1. an adlayer of atomic H on Si-terminated Mo3Si(110), 1.35 nm² cell: optB88-vdW//rev-vdW-DF2 (remark: not checked against measurements; at best metastable in rev-vdW-DF2) mean formation energy per adsorbate (20.7 per nm², against H2(g)) -0.08 eV
2. glassy SiO2, reaction Si-O + H2 → Si-H + H-O of one molecule with one Si-O bond, at one 1.64 Å bond picked for a low product, with the attacked Si bonded to 4 O, and the leaving O to 2 Si at an angle of 157° to the bond, at the transition state: r2SCAN+rVV10 (remark: a learned potential made the glass) Bader charge of the attacked Si 3.21 e, Bader charge of the leaving O -1.52 e, Bader charge of the molecule's attacking H -0.55 e, Bader charge of the transferred H 0.49 e
3. polar orthorhombic (Pca21) Hf0.5Zr0.5O2 with Nb on 12.5% of the cation sites and compensating vacancies on 3.12% of the cation sites, stress-free, one quasi-random Zr14Hf13Nb4O64 cell: hybrid DFT (HSE06) (remark: not checked against measurements) theoretical band gap (counting any defect levels) 4.58 eV
4. interstitial hydrogen in amorphous indium gallium zinc oxide (In:Ga:Zn = 1:3:6), mean over samples, EF = Ec, versus ½H2: HSE06 (relaxed in HSE06) (remark: a learned potential made the glass; not checked against measurements) formation energy at the most stable site (charge +1) -0.73 eV, formation energy at the most stable site (charge -1, counting only the hydride at -1) 0.22 eV
5. gas-phase reaction Zr(OMe)4 → ZrH(OMe)3 + HCHO: transition-state theory on ωB97M(2)//PBE0-D3(BJ) (remark: not checked against measurements; the saddle lies below the separated products) log10 of the high-pressure rate constant in s⁻¹ (200 °C) -11.6, log10 of the high-pressure rate constant in s⁻¹ (300 °C) -7.0, log10 of the high-pressure rate constant in s⁻¹ (400 °C) -3.7
6. wurtzite-structure AlN with 8.33% of its cation sites occupied by Lu, σ = 0, Al44Lu4N48 SQS (one configuration), lowest path found for P reversal of 48 f.u., no constraint on the path: r2SCAN+rVV10 (remark: not checked against measurements) switching barrier 77.2 meV per formula unit
7. gas-phase ion-pair formation e⁻ + SnMe(OMe) → SnMe⁺ + OCH3⁻ + e⁻: r2SCAN-D4//ωB97X-D3(BJ) (remark: not checked against measurements) thermochemical threshold energy at 0 K 8.71 eV
8. amorphous In-Ga-Zn oxide (In:Ga:Zn = 2:1:3), In atom (bonded to 5 O; 3.41 Å from the defect) at interstitial H (charge -1; as H on metal; nearest metals Ga at 1.7 Å, Zn at 2.0 Å, Zn at 2.4 Å, Zn at 2.8 Å and Zn at 3.2 Å): DFT (r2SCAN) (remark: such values missed their lab check, which had only other elements; a learned potential made the glass; usually not the lowest form at this charge) quadrupole coupling C_Q of ¹¹⁵In 207 MHz, field-gradient asymmetry η 0.13
9. adsorbed SiH3SiH2 on a NiSi(111) surface terminated by nickel and silicon and already carrying 1.9 acetylacetonate ligands per square nanometer, 1.54 nm² cell, acac: acetylacetonate: rev-vdW-DF2 shortest bond from adsorbate Si to surface Si 2.39 Å, longest Si-H bond length within the adsorbate 1.50 Å, Si-Si bond length within the adsorbate 2.36 Å
10. La replacing Hf in the TaC(001)/m-HfO2(001)/TaC(001) MIM stack, interface 1, 2.6 Å from the electrode's outermost plane, site bonded to 1 C and 5 O, 7.5×10¹³ /cm²: hybrid DFT (HSE06) (remark: one site in one model; includes another atom's leaving its site; a hybrid's energy for a metal is a doubtful reference; not checked against measurements) formation energy at the electrode's Fermi level (against double hcp La and hcp Hf) -0.16 eV
11. bare Ru(0001), reaction MoO2Cl2 → MoOCl2* + O* (dissociative adsorption), 1.01 nm² cell: r2SCAN+rVV10 (remark: the saddle covers only a later part of the step; the saddle may be that of another motion) zero-point correction to the activation barrier (from the adsorbed state) -0.01 eV, zero-point correction to the transition-state energy (relative to the separated reactants) -0.01 eV
12. cubic In2O3, pair made of a Si atom occupying an In lattice site and an O self-interstitial (Si_{In}–O_{i}), charge +2, spin 1/2, on the In site with 6 O at a mean 2.19 Å, about C1 symmetry, nucleus: In with 6 O at 2.11 to 2.21 Å, 2.6 Å from the atom with the most spin: DD-PBE0 on HSE06 geometries quadrupole coupling eQVzz/h of ¹¹⁵In -116 MHz, net spin on the atom (in its Voronoi cell) -0.002 electrons
13. rhombohedral HfO2 (111) slab model (space group R3, No. 146, 5 cation layers, no substrate), bare slab, face polarity assigned from the unrelaxed cut, indices in the 5.1 × 5.1 × 5.1 Å basis: r2SCAN+rVV10 (remark: not checked against measurements; the film left that phase as it relaxed, and what it became depends on the search) mean bond length of O bound to 2 cations (at the polarization's negative face) 1.99 Å, mean Bader charge of O bound to 2 cations (at the polarization's negative face) -1.25 e, mean bond length of O bound to 3 cations (at the polarization's negative face) 2.12 Å, mean Bader charge of O bound to 3 cations (at the polarization's negative face) -1.33 e, mean bond length of O bound to 4 cations (at the polarization's negative face) 2.18 Å, mean Bader charge of O bound to 4 cations (at the polarization's negative face) -1.33 e
14. reaction step from N(CH3)2* and HCOOH* to HN(CH3)2* and HCOO* on the Mo(111) facet: rev-vdW-DF2 (remark: not checked against measurements) reaction energy (each species adsorbed separately) -0.45 eV
15. ZrI2 (Pmn21, No. 31): rev-vdW-DF2 volume 32.2 Å³/atom; vs measured: volume 31.73 Å³/atom (diffraction)
16. amorphous In-Ga-Zn oxide (In:Ga:Zn = 3:1:1), Ga atom (neighbours O at 1.86, 1.90, 1.97 and 2.03 Å; H at 1.67 Å; nearest metal Zn at 2.94 Å; 1.67 Å from the defect) at an O vacancy holding two H (charge +2; as one H on metal and a hydroxyl; the missing O was bonded to 3 In and 1 Ga; nearest metals Ga at 1.7 Å, In at 2.3 Å, In at 2.6 Å, In at 2.9 Å and In at 3.3 Å): LAK ΔSCF on r2SCAN geometries (remark: not checked against measurements; a learned potential made the glass; without the cell's charged background, about 0.2 eV higher per unit of positive charge) core-level Ga 2p binding-energy shift (relative to its element's mean in the defect-free film) 0.16 eV
17. TiO2 (brookite, 1 Ge in place of Ti per 8 f.u. cell), vanishing stress tensor: HSE06 on r2SCAN+rVV10 geometries (remark: the same calculation in r2SCAN+rVV10 missed its lab check; these methods wrongly put other TiO2 phases below rutile; the brookite cell's phonons weren't tested) energy relative to the rutile phase -25.8 meV per formula unit
18. cubic AlAs, pair made of an O atom occupying an As lattice site and a Si atom occupying an Al lattice site (O_{As}–Si_{Al}), charge +1, C3v symmetry, local vibrational mode: the 2nd highest of 5, mostly of atoms other than the defect's O and Si: DFT (r2SCAN) (remark: may lie within the host's longitudinal optical band) harmonic wavenumber 409 cm-1, harmonic wavenumber (64-site cell, one k-point) 409 cm-1
19. HfZrO4 (Pc), interstitial Be, an ordered alloy, in the lowest form on its migration path: hybrid DFT (HSE06) (remark: a rival form or path lies close; not checked against measurements) relaxation volume (charge +2, Fermi level at the valence band top) 4.7 Å³, relaxation volume (charge +2, Fermi level at the conduction band bottom) 8.2 Å³
20. CsCl-type AuCd: DFT (r2SCAN) (remark: not checked against measurements; the lattice has imaginary phonons at 295 K in one or more functionals) ballistic conductance per area (across the (001) plane) 0.813 ×10¹⁵ S/m², ballistic conductance per area (across the (110) plane) 0.795 ×10¹⁵ S/m², ballistic conductance per area (across the (111) plane) 0.826 ×10¹⁵ S/m², ballistic conductance per area (mean over all planes) 0.806 ×10¹⁵ S/m²
21. PtSi (Pnma, No. 62), freestanding nanowire (growth direction [001], diameter 0.44 nm), 6 atoms per unit cell, composition Pt3Si3: PBEsol + non-self-consistent spin-orbit coupling on rescaled r2SCAN geometries (remark: partly reconstructed from the ideal cut) density of states at the Fermi level (broadened, with the Fermi level inside its gap) 0.0274 states/(eV atom)
22. monoclinic ZrO2 (P21/c), Cl on O's site, charge 0, spin 1/2, on the O site with 3 Zr at a mean 2.09 Å, about C1 symmetry, nucleus: Zr with 7 O at 2.06 to 2.30 Å, 5.58 Å from the atom with the most spin: hybrid DFT (HSE06) (remark: hardly checked against measurements for such a metal; much of the isotropic part may be the PAW potential's error; the isotropic part is numerically unsure by about 3 MHz; the orbital term is left out, and may be large; the isotropic part lacks core polarization) isotropic ⁹¹Zr hyperfine coupling a -5.10 MHz
23. NiAl (Pm-3m, No. 221), self-supporting film (orientation (111), thickness 0.74 nm), 9 atomic layers, Al-terminated on both sides, T = 300 K, transport along [10-1]: RPBE on rescaled r2SCAN geometries (remark: not checked against measurements) ballistic conductance per width 9.95 G₀/nm, ballistic conductance per cross-sectional area 1.02 ×10¹⁵ S/m², ratio to the bulk's ballistic conductance per area 1.02, ratio to the bulk's conductivity (at the same constant relaxation time) 0.800
24. TiB2 (P6/mmm, No. 191), migration of the Ti vacancy, self-diffusion, chemical potentials bounded by the elemental phases or spontaneous vacancy formation, competing compounds not considered: PBEsol on r2SCAN geometries (remark: the same calculation in r2SCAN missed its lab check; may not be converged with the cell's size; diffusion in real samples may be far faster) activation energy of diffusion with equilibrium vacancies (Ti-rich) 11.80 eV, activation energy of diffusion with equilibrium vacancies (B-rich) 8.41 eV